DFT results

Task: estimate the MACE-MPA-0 (machine-learned potential) result for B2 TiCu (Pm-3m).
Answer: ΔH_f 0.0 eV/atom
Measurements on TiCu (P4/nmm) find a formation enthalpy of -22.25 kJ/mol (calorimetry).

Q: What does MACE-MPA-0+D3(BJ) (machine-learned potential) give for a freestanding sheet of GeCrTe3 (biaxial strain ε_∥ = +0.8%)?
A: The total energy per atom referenced to zero strain is 1.154 meV/atom and the mean normal membrane stress (tension positive) is 0.559 N/m.

Q: What does PBE+D3(BJ) give for ordered MoS0.25Se1.75 (Pm, no. 6) ([100] axis strained uniaxially by +1.2%)?
A: The lattice constant a is 5.710 Å, the cell parameter along the b axis is 3.251 Å, the lattice parameter c is 12.62 Å, the theoretical density is 6.864 g cm⁻³, the average nearest-neighbor distance is 2.496 Å and the shortest Se–neighbor distance in the first coordination shell is 2.521 Å.

Q: What does LAK give for Co4NiSi10 (Immm, no. 71)?
A: The electronic DOS in a window of about ±0.4 eV centered on the Fermi energy is 0.261 states/eV per atom.

Task: estimate the rev-vdW-DF2 result for GeBi2Sb2Te7 (P-3m1, no. 164) (+3% (0001) biaxial strain).
Answer: calculated energy gap 0.2 eV

Q: What does DFT-LDA give for CsAgF2 (P4/mmm, no. 123)?
A: The cell volume per atom is 19 Å³ per atom.

Q: What does rSCAN give for rock-salt TiN (Fm-3m) (+2% uniaxial strain along [001], other dimensions held)?
A: The electronic DOS in a window of about ±0.2 eV centered on the Fermi energy is 0.418 states/eV per atom, the average Fermi velocity is 7.148 10⁵ m/s, the total energy per atom referenced to zero strain is 6.729 meV/atom and the tension-positive uniaxial stress is 11.39 GPa.

Task: estimate the revPBE result for TlCl (Fm-3m, no. 225).
Answer: cell volume per atom 38 Å³ per atom
Experimentally, TlCl (Pm-3m) has a volume of 29.68 Å³/atom (diffraction).

Task: estimate the DFT (PBE) result for Sr2PdO3 (Immm, no. 71) (+2.4% (001) biaxial strain) (remark: without LO-TO splitting).
Answer: highest-frequency Γ mode without LO–TO splitting 533 cm^-1

Q: What does DFT (PBEsol) give for HfTi3C3N (R3m) (-0.5% biaxial strain in the (0001) plane)?
A: The electronic DOS in a window of about ±0.2 eV centered on the Fermi energy is 0.179 states/eV per atom, the total energy per atom referenced to zero strain is 1.017 meV/atom and the ⟨σ_∥⟩ (tension positive) is -3.029 GPa.

Q: What does DFT (PBEsol) give for NbRe3S4Te4 (R3m, no. 160)?
A: The electronic DOS in a window of about ±0.4 eV centered on the Fermi energy is 0.386 states/eV per atom.

Q: What does DFT (PBEsol) give for Pb2Si (Imm2, no. 44) (under 4 GPa pressure)?
A: The cell volume per atom is 30 Å³ per atom.